Simulation summary

| Compound | Symmetry | Case | measured | Theory | Remark | Result |
|---|---|---|---|---|---|---|
| Br-Si-CH₂-Si-CH₃ dimer configuration subjected to a strain of +1.5% | - | - | - | DFT (PBE) | - | combined strain and steric hindrance energy 1.09 eV per dimer; ionisation potential 4.72 eV |
| LaAuSi | P6̄m2 | - | - | r2SCAN+rVV10 | - | net magnetic moment μ 0.1 μB per atom |
| TlSbF₈ | P1̄ | - | - | r2SCAN+rVV10 | or more | effective hole mass mh* along the direction of largest mass 50 m_0 |
| LaN | Cmcm | - | LaN (Fm-3m): formation enthalpy -72 kcal/mol (298 K) | DFT (r2SCAN) | - | E_form -1.4 eV atom⁻¹ |
| rock-salt LaO | - | - | - | DFT (PBE) | - | volume 17 Å³/atom |
| ThRu | Cmcm | (010) facet | - | DFT (PBE) | - | E_vac − EF 3.1 eV |
| AcRhAlSi2 | I4mm | - | - | DFT (r2SCAN) | - | E_form -0.8 eV atom⁻¹ |
| BN | P6₃/mmc | - | density 2.27 g/cm³ (hexagonal, ceramic, sintered); BN (hexagonal (layered), P63/mmc): smallest direct gap 6.42 eV (film, 300 K, photocurrent excitation spectroscopy) | HSE06+D3 | - | calculated minimum vertical gap between the valence and conduction bands 5.51 eV; theoretical density 2.17 g/cm^3; decomposition energy (negative if stable) 41 meV/atom |
| AlPO₄ (framework type CAN) at T = 350 K and p = 2.5 bar | - | - | - | PBE-D3(BJ) | - | excess energy over the quartz structure 10.4 kJ/mol per T |
| compound SiH₂(N₁CCCCC₁)₂ at 100 degrees C | - | - | - | Our DFT code (PBE-D3) | - | transition-structure energy on the oxide substrate 0.02 eV; reaction energy on oxide -0.57 eV; log₁₀ of the selectivity S for oxide 7.05; log10 of the fractional coverage θ on the less reactive surface -6.57 |
| H\|Si1Ge1\|F at +1% strain with 18×10¹² holes per cm² | - | - | - | Our DFT code (LDA, charged gate) | - | gate voltage -1.52 V; capacitance-equivalent SiO₂ thickness 1.75 nm |
| CsRu₂Sb₂ | I4/mmm | (001) facet, another cut | - | r2SCAN+rVV10 | - | surface energy σ 0.7 J m-2 |
| NeArAs₄O₆ | Cm | - | - | vdW-DF3-opt2 | - | E_form -1.1 eV atom⁻¹ |
| GaAlS₃ | C2/m | - | - | r2SCAN+D4 | - | net magnetic moment μ 0.0 μB per atom |
| Ga₂SbP | I4̄2d | - | - | the study of doping limits (r2SCAN+rVV10, against HSE06's band edges) | - | p-type pinning level E_pin − E_VBM -0.86 eV; n-type Fermi-level pinning position below the conduction band edge 0.10 eV |
| LuZrSb | I4/mmm | - | - | r2SCAN+rVV10 | - | volume 24 Å³/atom |
| LiBa₃P | P6̄m2 | - | - | DFT (r2SCAN) | - | volume 43 Å³/atom |
| Cu₃Rh-covered rhodium (111) slab strained by −1% | - | - | - | RPBE | - | d-band centre (εd) -2.07 eV; minimum energy change for swapping with a second-layer atom 0.38 eV |
| lithium-doped ZnTe with a dopant concentration of 10^19.5 cm⁻³, annealed at 450 °C after growth at 1000 °C, an anion share of 0.8 and a hydrogen partial pressure of 10^0 bar | - | - | - | VASP (PBEsol) | - | log10 of the solid solubility limit in atoms/cm³ 21.10; chemical potential excess over saturation -0.464 eV |
| crystal of SnSe grown at anion share 1 and a temperature of 700 °C, with sodium doping of 10^19.5 per cm³ | - | - | - | VASP (PBEsol with hybrid band edges) | - | decimal logarithm of the hole number density per cubic centimetre 19.84; acceptor energy level 0.00163 eV; chemical potential excess over saturation -0.347 eV |
| MgPtAu | Pnma | - | - | DFT (r2SCAN) | - | calculated bandgap energy 0.0 eV |
| cation-first AlAs/GaAs interface with GaAs under +0% strain | - | - | - | DFT (PBEsol) | - | magnitude of the barrier-layer strain εb 0.264 % |
| příbramite (CuSbSe2) | Pnma | - | - | hybrid DFT (HSE06) | - | calculated minimum vertical gap between the valence and conduction bands 0.99 eV |
| Mn₄Ni₅Sb₄ | P4̄3m | - | - | DFT (r2SCAN) | - | E_form -0.3 eV atom⁻¹ |